Simulation summary

| compound | symmetry | system | lab value | functional | result |
|---|---|---|---|---|---|
| AuSn2Sb | R-3m | +1% biaxial strain in the (0001) plane | - | SCAN+rVV10 | atomic volume 25.1 A^3/atom |
| La2O2Te | I4/mmm | - | volume 22.26 Å³/atom (diffraction) | DFT-PBEsol | atomic volume 21.6 A^3/atom |
| In2Al2GaSb4As | Imm2 | - | - | SevenNet-l3i5 (machine-learned potential) | E_form -0.17 eV per atom |
| MgGeN2 | I-42d | - | - | WC | E_form -0.78 eV per atom |
| Ti2AgCu | P4mm | - | - | PET-MAD-S 1.6 (machine-learned potential) | atomic volume 15.6 A^3/atom |
| RbBaSb | P63/mmc | - | - | DFT (r2SCAN) | min. optical phonon freq. at Γ (imag. as negative) 53.40 cm⁻¹; orientation-averaged phonon thermal conductivity at 300 K 1.030 W/m·K; lattice thermal conductivity κ⊥ (normal to c) at 300 K 1.012 W/m·K; lattice thermal conductivity κL along c at 300 K 1.065 W/m·K; Tr(κL)/3 at 300 K with zero isotopic mass variance 1.033 W/m·K |
| CsLuO2 | P63/mmc | - | - | DFT (r2SCAN) | E_form -2.87 eV per atom |
| AlVO4 | F-43m | - | - | PET-OMAD-S (machine-learned potential) | atomic volume 21.1 A^3/atom |